Simulation summary

[r2SCAN] AuPd2Ti2 (space group Cmcm): cell volume per atom = 15.9 Å^3/atom
[r2SCAN] GaZr2C (space group P63/mmc): cell volume per atom = 17.0 Å^3/atom
[r2SCAN] AlGa2Fe6 (space group C2/m): cell volume per atom = 12.5 Å^3/atom
[r2SCAN] AlCu2S3 (space group Cc): cell volume per atom = 18.1 Å^3/atom
[r2SCAN+rVV10] CuBi2O4 (space group P4/ncc): cell volume per atom = 14.7 Å^3/atom; vs experiment: volume = 14.96 Å³/atom (30 K, diffraction)
[r2SCAN] Al8CoMg2 (space group P4/mmm): cell volume per atom = 16.4 Å^3/atom
[r2SCAN] CoFeSi (space group Pnma): cell volume per atom = 11.0 Å^3/atom
[r2SCAN+rVV10] cristobalite-type BPO4 (space group I-4): cell volume per atom = 10.2 Å^3/atom; vs experiment: volume = 10.38 Å³/atom (diffraction)
[r2SCAN+rVV10] scheelite-type LaAsO4: cell volume per atom = 13.2 Å^3/atom
[HSE06] In2Te2Se (space group Cc): cell volume per atom = 35.5 Å^3/atom
[HSE06] NbNa3O4 (space group C2/m): cell volume per atom = 12.2 Å^3/atom; vs experiment: volume = 12.25 Å³/atom (300 K, diffraction)
[r2SCAN] ZnAuLi2 (space group F-43m): cell volume per atom = 14.6 Å^3/atom